[PET-OMat-S (machine-learned potential)] LiTaPtCd [F-43m, #216] (remark: without LO-TO splitting): highest zone-center phonon = 380 cm⁻¹
[PET-MAD-S 1.6 (machine-learned potential)] HfPtAgCu [I-4m2, #119]: shear modulus (Hill average) = 51.24 GPa, Young's modulus (Hill average) = 139.1 GPa, elastic constant C11 = 187.5 GPa, elastic constant C12 = 149.7 GPa, elastic constant C13 = 135.6 GPa, elastic constant C33 = 250.6 GPa
[PBEsol+DMFT] PdCoO2 delafossite: largest lasting moment of a d shell in the paramagnet = 0.058 μB, largest instantaneous moment of a d shell = 1.031 μB, mass enhancement of the quasiparticles = 1.224
[r2SCAN] Hg7Cu [Fmmm, #69]: lowest optical phonon at the zone centre (negative if imaginary) = -27.37 cm⁻¹
[r2SCAN+D3(BJ)] SnPtS4 [P-3m1, #164], 1 GPa: volume = 20.2 Å³ per atom
[HSE06] Pt2IrZn [Cmmm, #65], with the lattice vectors of Pt2NiZn: density of states within about 0.2 eV of the Fermi level = 0.432 states/eV per atom, mean Fermi velocity = 7.098 10⁵ m/s
[SevenNet-0 (machine-learned potential)] CsNaHgS2 [I-4m2]: formation energy = -0.78 eV per atom
[vdW-DF2] Zr2MoSi6 [C222, #21]: formation energy = -0.11 eV per atom
[r2SCAN] CsMgAgO2 [Cmme, #67]: hole mass (harmonic mean over directions) = 0.710 m_e
[SevenNet-0 (machine-learned potential)] Ag3AsSe4 [P-43m, #215]: shear modulus (Hill average) = 3.93 GPa, Young's modulus (Hill average) = 11.43 GPa, elastic constant C11 = 46.33 GPa, elastic constant C12 = 41.54 GPa, elastic constant C44 = 5.47 GPa, Poisson's ratio (Hill average) = 0.456
[r2SCAN] CsHS [P2_1/m, #11], with the lattice vectors of CsHSe: mean distance to the nearest neighbour = 2.020 Å, mean distance from the S site to its first shell of neighbours = 1.345 Å
[r2SCAN] ordered Mg0.5Zn0.5Sc2O4 [R3m, #160]: volume = 11.8 Å³ per atom
[r2SCAN] CsNaCdSe2 [I-4m2, #119]: volume = 31.0 Å³ per atom
[r2SCAN] TaCuIrAl [Pmmm, #47]: bulk modulus = 210 GPa
[r2SCAN] YMoN3 [Ama2], -1.5% biaxial strain in the (010) plane: lowest optical phonon at the zone centre (negative if imaginary) = 89.57 cm⁻¹, mean electronic relative permittivity = 7.636, long-wavelength refractive index (mean over directions) = 2.763
[PET-OMat-S (machine-learned potential)] ZB GaAs: mean lattice thermal conductivity at 300 K = 31.08 W/(m K), mean lattice thermal conductivity at 300 K with a single isotope of each element = 31.69 W/(m K); vs measured: thermal conductivity 0.46 W/(cm K) (high resistivity)
[r2SCAN] CaMgZn2Al [I-4m2, #119], +1.5% biaxial strain parallel to (001) (remark: doubtful): energy relative to the unstrained cell = 2.298 meV/atom
[r2SCAN] SrHfO3 [C2/m, #12]: density = 6.910 g/cm³, mean distance to the nearest neighbour = 2.099 Å, lattice constant b = 3.871 Å, lattice constant c = 6.763 Å, β of the conventional cell = 96.54 °, mean distance from the Hf site to its 6 nearest neighbours = 2.110 Å; vs measured: SrHfO3 (perovskite): density 7.74 g/cm³ (from unit-cell volume)
[rVV10] SrIn2I4 [C2/m], -2.4% biaxial strain in the (010) plane, other dimensions held: calculated band gap = 2.16 eV
[r2SCAN+D4] 3R-CuAlO2, uniaxial strain ε = +1.6% along [11-20]: volume = 9.9 Å³ per atom; vs measured: unstrained CuAlO2 (R-3m): volume 10.04 Å³/atom (diffraction)
[r2SCAN] BaRh2Cu [R-3m, #166] (remark: doubtful: two programs disagree under PBEsol): resistivity times mean free path, ρλ (along c) = 457.6 10⁻¹⁶ Ω m²
[LDA] NaNCO [R3m, #160], 10 GPa: hole mass (harmonic mean over directions) = 1.795 m_e
[HSE06] Pb3S2Se [C2/c], -2.4% biaxial strain in the (001) plane, other dimensions held: calculated band gap = 0.48 eV
[r2SCAN] SrLaCuIn [F-43m, #216], with the lattice vectors of SrLaAuIn: density of states within about 0.2 eV of the Fermi level = 0.720 states/eV per atom, mean Fermi velocity = 4.198 10⁵ m/s, Drude plasma energy (mean over directions) = 4.028 eV, resistivity times mean free path, ρλ (mean over directions) = 15.77 10⁻¹⁶ Ω m²
[r2SCAN] SiC [P42/mnm]: density = 3.098 g/cm³, mean distance to the nearest neighbour = 1.859 Å, lattice constant a = 5.287 Å, lattice constant c = 3.075 Å, shortest distance from Si to another atom = 1.859 Å; vs measured: SiC (phase not stated): density 3.2 g/cm³ (fibre)
[HSE06] NaBaAgSnTe2S2 [C2, #5]: calculated band gap = 2.20 eV
[OFR2] Pb2CdSnS4 [R3m, #160]: volume = 23.8 Å³ per atom
[GFN1-xTB (tight binding)] CV2 [P-3m1, #164]: volume = 10.8 Å³ per atom; vs measured: CV2 (Pbcn): volume 10.99 Å³/atom (diffraction)
[DD-RSH-CAM] Cs2RbBi3Te2SSe3 [P1, #1]: calculated band gap = 1.68 eV
[HSEsol] Sr2GaSi [Amm2, #38]: calculated band gap = 0.00 eV
[r2SCAN+D4] Rb2TeO2F4 [C2/m, #12] (remark: doubtful): hole mass (harmonic mean over directions) = 4.363 m_e
[PBEsol] K5H4F [C2/m, #12] (remark: doubtful): hole mass (harmonic mean over directions) = 1.758 m_e